Computed values

Calculations on BN in Fmm2 with PET-OMat-S (machine-learned potential) (remark: doubtful: it includes the strain energy of another functional's geometry) yield a formation energy per atom of -1.31 eV/atom. Experimentally, BN (P63/mmc) has a formation enthalpy of -250 kJ/mol (298 K, NIST-JANAF thermochemical tables).